Calculated properties

When HgSe2Sn (space group No. 122) is calculated with vdW-DF3-opt2, the volume is 33.8 Å³ per atom.
As measured, C7H10NO5P (P-1) at ambient pressure has a volume of 9.23 Å³/atom (100 K, diffraction). We ran r²SCAN+D3(BJ)-ATM on C7H10NO5P (space group No. 2) (at 2 GPa) and found that its volume is 8.2 Å³ per atom.
When AlGaN4Sc2 (space group No. 82) (ε_[110] = +3%, uniaxial) is calculated with GW (G0W0 from HSE06), the computed band gap is 4.22 eV.
We ran r²SCAN+D3(BJ) on C18H10Cl2O2S2 (space group No. 2) (at 1 GPa) (remark: doubtful) and found that its hole mass (harmonic mean over directions) is 4.328 m_e.
We ran HSE on AgPS (space group No. 62) (+3% [010]/[100] shear strain) and found that its computed smallest direct gap is 1.042 eV, its energy relative to the unstrained cell is 0.376 meV/atom and its shear stress is 0.184 GPa.
When V2CrSi6 (space group C222) (+1% biaxial strain in the (100) plane) is calculated with PET-OMat-S (machine-learned potential), the volume is 12.7 Å³ per atom.
When Ge2Mg3O6Zn (space group No. 99) is calculated with HSE, the computed band gap is 1.69 eV.
We ran r²SCAN+D3(BJ) on Pt3Se6Te2V (space group No. 156) and found that its magnetic moment is 0.13 μB per atom.
When PbPtTi (space group No. 216) is calculated with HSE, the bulk modulus is 143 GPa.
We ran GGA-PBEsol on Ag4Zn2TiGeTe8 (space group C2) and found that its formation energy is -0.19 eV per atom.
When C2Cr3HfN2 (space group No. 12) is calculated with HSE, the density of states within about 0.2 eV of the Fermi level is 0.185 states/eV per atom.
When AgO2Rb5Te (space group No. 123) is calculated with MACE-MPA-0 (machine-learned potential), the bulk modulus is 20 GPa.
We ran HSE on AgCo3Cu4 (space group No. 25) (constrained to the Pt3AgCu4 lattice) and found that its magnetic moment is 0.75 μB per atom.
We ran PET-OMAD-S (machine-learned potential) on AlBGaP3 (space group No. 8) and found that its lowest optical phonon at the zone centre (negative if imaginary) is 117.5 cm⁻¹.
When RuV (Pm-3m) is measured, the volume is 13.37 Å³/atom (diffraction). We ran HSE on B2 RuV (space group No. 221) and found that its volume is 13.1 Å³ per atom.
In the lab, AlO4W (C2/m) shows a volume of 9.78 Å³/atom (diffraction). When AlO4W (space group No. 12) is calculated with GGA-PBEsol, the volume is 9.9 Å³ per atom.
When AuO2Y (space group No. 194) (uniaxial ε_[11-20] = +3%, ε_⊥ = 0) is calculated with PET-OMAD-S+D3(BJ) (machine-learned potential), the energy relative to the unstrained cell is 7.667 meV/atom and the uniaxial stress, positive in tension is 5.003 GPa.
When CeIn3Lu2 (space group No. 123) is calculated with PET-OMat-S (machine-learned potential), the lowest optical phonon at the zone centre (negative if imaginary) is 53.79 cm⁻¹.
We ran GGA-PBEsol on Cd2Sn3O8 (space group C2/m) and found that its volume is 13.7 Å³ per atom.
We ran LDA+U on C6H14Fe2N4O4S2 (space group No. 2) (remark: doubtful) and found that its hole mass (harmonic mean over directions) is 4.870 m_e.
As measured, LaPRh (I41md) has a band gap of 0 eV (a metal, no gap). When LaPRh (space group No. 109) is calculated with PBEsol+DMFT, the computed band gap is 0.00 eV.
We ran MVS on Cd2CuSe4Sn (space group No. 44) and found that its density of states within about 0.2 eV of the Fermi level is 0.315 states/eV per atom.
We ran HSE06+D3 on Cl2Cr (space group No. 36) (remark: not the ground state) and found that its magnetic moment is 1.33 μB per atom.
When CGa2Sc4 (space group No. 139) (constrained to the Y4CGa2 lattice) is calculated with GGA-PBEsol, the bulk modulus is 16 GPa.